Crystal  Space group  Case  Functional  Remark  Result  measured
FeCoSi (iron cobalt silicide)  P3m1, No. 156  -  SOGGA11  -  density of states N(E) averaged over approximately E$_F$ ± 0.2 eV 0.844 states/eV per atom; DOS spin polarization near E$_F$ -30.90 %; largest single-site spin moment (m$_{max}$) 2.491 μ_B  -
LiBiO2  P4/nmm  -  HSE06+D3  -  computed bandgap 1.7 eV  -
Pb$_4$CaTe$_5$ (lead calcium telluride)  R$\bar{3}$m, No. 166  -  r²SCAN  -  volume 35 Å³/atom  -
LaLuAu₂O₆ (lanthanum lutetium gold oxide)  No. 155  keeping the LaLuCu₂O₆ lattice  AM05  -  computed bandgap 0.0 eV  -
intermetallic RhFe$_7$  Fm$\bar{3}$m, No. 225  -  r²SCAN  -  density 8.172 g/cc; avg. NN distance r$_{NN}$ 2.608 Å; cell parameter a 7.377 Å; mean Fe-site bond distance (CN = 12) 2.608 Å  -
C$_{14}$H$_8$N$_2$Se$_3$  Pca2$_1$, No. 29  at 4 GPa  PET-OMat-S+D3(BJ) (machine-learned potential)  -  volume 10 Å³/atom  C14H8N2Se3 (Pca21) at ambient pressure: volume = 12.67 Å³/atom (296 K, diffraction)
C6Al2Cl10N2S4  P-1  at 4.5 GPa  r2SCAN+rVV10  doubtful: the cell isn't fully relaxed  computed bandgap 1.0 eV  -
Ge$_2$Si$_5$C  P3m1, No. 156  -  GGA-PBEsol  -  formation energy 0.3 eV atom⁻¹  -
TaPt$_2$S$_2$Se$_4$  P3m1, No. 156  uniaxially strained by +1% along [11$\bar{2}$0]  HSE06+D3(BJ)  -  density of states N(E) averaged over approximately E$_F$ ± 0.2 eV 0.191 states/eV per atom  -
intermetallic LaTa$_2$Fe$_3$  P4/mmm, No. 123  ↑↓↑↓ spin stacking of (100) planes  GGA-PBEsol  -  computed bandgap 0.0 eV  -
BaSrAg$_2$Au$_2$Sn$_2$Se$_8$  P2, No. 3  -1% biaxial strain parallel to (001)  GGA-PBEsol  -  E(ε) − E(0) 0.561 meV/atom; ⟨σ$_∥$⟩ (tension positive) -0.325 GPa  -
Y$_2$Mn$_3$FeSi$_4$ (yttrium manganese iron silicide)  P$\bar{4}$m2, No. 115  -  r²SCAN  -  density of states N(E) averaged over approximately E$_F$ ± 0.2 eV 0.570 states/eV per atom; DOS spin polarization near E$_F$ -2.39 %; largest single-site spin moment (m$_{max}$) 2.797 μ_B  -